Compound; Symmetry; System; expt.; Theory; Result
(100) MnGaGe surface; P4/nmm; d_slab = 7.9 Å; -; SevenNet-l3i5 (machine-learned potential); surface energy 0.75 J/m²
fct iron platinum; -; -; ordered moment = 2.8 μB (for Fe, by neutron diffraction, on a bulk sample); PBEsol; "density of states within about 0.2 eV of the Fermi level 0.638 states/eV per atom; mean Fermi velocity 5.240 10⁵ m/s; spin polarisation near the Fermi level -37.46 %; largest spin moment on one atom 2.911 μB"
Al2Ga4P2As3Sb; Cm; -; -; PBEsol; volume 22.8 Å³ per atom
(010) PdSn surface; Pnma; d_slab = 7.9 Å; -; PBEsol; density of states within about 0.2 eV of the Fermi level 0.424 states/eV per atom